HSE06+D3 predicts that LaCu2 (P6/mmm, #191) has a lattice constant a of 4.306 Å and a cell parameter along the c axis of 3.645 Å. Measurements on it find a = 4.345, c = 3.819 Å (diffraction). r2SCANh gives AuBe5-type ZrNi5 (F-43m) a lattice constant a of 6.651 Å. As measured, it has a = 6.71 Å (powder X-ray diffraction).